DFT results

Crystal	Symmetry	Case	Functional	Mean atomic volume [Å3/atom]	lab value
Mg7Pr13Fe4	R3m	-	GGA-PBE	28	-
tetragonal NbTiB2	P4/mmm	-	LDA	11	-
TiVO3	R3c	-2.4% biaxial strain in the (11-20) plane	GGA-PBE	10	-
trigonal Sn2InPd	P-3m1	-	GGA-PBEsol	24	-
K2WCl6	Fm-3m	at 1 GPa	SevenNet-l3i5 (machine-learned potential)	26	-
fluorite TiO2	Fm-3m	-	GGA-PBEsol	9	TiO2 (P42/mnm): volume 10.39 Å³/atom (300 K, diffraction)
monoclinic GaAuSSe	Cm	+1% (001) biaxial strain	PBE+D3(BJ)	22	-
rhombohedral NbHfC2	R-3m	-	LDA	11	-
orthorhombic Sn2AuAg5	Amm2	-	GGA-PBEsol	18	-
trigonal GeSi7	P3m1	-	GGA-PBEsol	20	-
monoclinic Nb2Ta2AsP3	Cm	-	PET-MAD-S 1.6 (machine-learned potential)	16	-
orthorhombic Al7Co3Ti6	Pmm2	10 GPa	MACE-MPA-0 (machine-learned potential)	14	-